Simulation summary

With r2SCAN+SOC, we obtain for Zr6AuAg (Pm-3, #200) a cell volume per atom of 21.1 Å^3/atom.
With DFT-LDA, we obtain for TaWCN (Pmm2, #25) a cell volume per atom of 10.3 Å^3/atom.
Calculations on TaAg2Cu3 (P4mm, #99) with HSE06 hybrid DFT yield a cell volume per atom of 14.8 Å^3/atom.
With DFT (PBEsol), we obtain for Nb6CN5 (R32, #155) a cell volume per atom of 10.7 Å^3/atom.
With SCAN+rVV10, we obtain for Sc2InGaN4 (R3m, #160) a cell volume per atom of 11.1 Å^3/atom.
Calculations on CsGeSbI6 (P312, #149) (under 3 GPa pressure) with LAK yield a cell volume per atom of 42.6 Å^3/atom.
Calculations on SnGe2Si5 (P-42m, #111) (ε_[001] = +2%, uniaxial) with SG4 yield a cell volume per atom of 22.2 Å^3/atom.
Calculations on HfZr5Rh4Cu2 (I4mm) (+4.5% biaxial strain in the (110) plane) with HISS yield a cell volume per atom of 17.8 Å^3/atom.
With DFT (PBEsol), we obtain for LiPr2O3H (Immm, #71) a cell volume per atom of 11.1 Å^3/atom.
With r2SCAN meta-GGA, we obtain for InGa5P3Sb3 (P3m1) (-3% biaxial strain in the (11-20) plane) a cell volume per atom of 24.4 Å^3/atom.
Calculations on Ba2Cd2Au4ZnAg (C222, #21) with vdW-DF-C09 yield a cell volume per atom of 23.9 Å^3/atom.
As measured, unstrained Ti (P63/mmc) has a volume of 17.64 Å³/atom (diffraction). With vdW-DF, we obtain for alpha-Ti (P63/mmc) (-2.4% biaxial strain in the (10-10) plane) a cell volume per atom of 17.4 Å^3/atom.